Computed values

BaPbS2 (R-3m) | r²SCAN+rVV10 | net magnetic moment μ: 0.0 Bohr magnetons per atom
RuSi15C16 (P3m1), (10-10) surface | r²SCAN (remark: may be polar) | surface energy σ: 2.5 J/m²
spinel ZnIn2O4 (Fd-3m) | r²SCAN | crystallographic density Dx: 6.70 g/cm^3 | decomposition energy (negative if stable): 32 meV atom⁻¹ | atomization energy per atom: 4.25 eV/atom
MgHg4S5 (#119), (001) surface | r²SCAN+rVV10 | surface energy σ: 0.3 J/m²
potassium metagallate (#122) | HSE | calculated smallest direct band-gap energy Eg,dir: 4.89 eV
PtZn3 (#221), (111) surface | RPBE | DFT-RPBE adsorption energy E_ads of H: -0.03 eV
sodium tetrafluoridobromate(III) (#82) | HSE | calculated Eg: 5.1 eV
Ta2MoS6 (P63/mcm) | r²SCAN | shear modulus G: 26 GPa | E-modulus: 64 GPa
Li5RhPd4In6 (#216), (110) surface | RPBE (remark: relaxed again to a volume 8% larger than its try's) | DFT-RPBE adsorption energy E_ads of C: 2.44 eV
W6Mo3Se26S16 (#143) | HSE06+D3 | enthalpy of formation: -0.4 eV/atom
ScMo3N6 (#193), (0001) surface | r²SCAN | work function φ: 2.0 eV
Pt3B (P6322), (11-21) surface | r²SCAN | surface energy σ: 1.5 J/m²
Mg5HfNb5BO21 (#9) | r²SCANh | enthalpy of formation: -2.9 eV/atom
zinc(II) sulfide (#160), v_Zn^0 center, Zn-rich growth conditions | r²SCAN | formation energy E_f: 4.7 eV
Ga(OH)2F (#19) | vdW-DF3-opt2 | net magnetic moment μ: 0.0 Bohr magnetons per atom
YDS (#92), (001) surface | r²SCAN | surface energy σ: 1.2 J/m²
Rb2TeO3 (P21/c) | r²SCAN+rVV10 | net magnetic moment μ: 0.0 Bohr magnetons per atom
NaY2TiO5Cl (P4/nmm) | r²SCAN+rVV10 | Wulff-shape surface energy Σγ_hkl A_hkl/ΣA_hkl: 0.54 J/m² | Wulff area ratio A_{hkl}/A_total for the dominant form: 63 % | flatness of the crystal's equilibrium form: 4.08 | elongation of the equilibrium crystal shape: 1 | formation energy of a 5 nm nanoparticle: -3.273 eV/atom
ZnGa4SnSi3O15 (#11) | HSE | mean atomic volume: 12 Å3/atom
monocalcium gallate (#33) | HSE | mean atomic volume: 13 Å3/atom; vs experimental value: volume = 12.69 Å³/atom (diffraction)
wurtzite manganese monoselenide | r²SCAN+rVV10 | mean atomic volume: 25 Å3/atom; vs experimental value: volume = 24.70 Å³/atom (diffraction)
CoGeAs2 (#64) | r²SCAN | net magnetic moment μ: 0.0 Bohr magnetons per atom
L21 Ru2VSi | r²SCAN | crystallographic density Dx: 9.11 g/cm^3 | atomization energy per atom: 6.13 eV/atom | density of states at the Fermi level: 0.511 per eV per atom
Rb5Gd2Sc3O10 (#63) | r²SCAN+rVV10 | mean atomic volume: 16 Å3/atom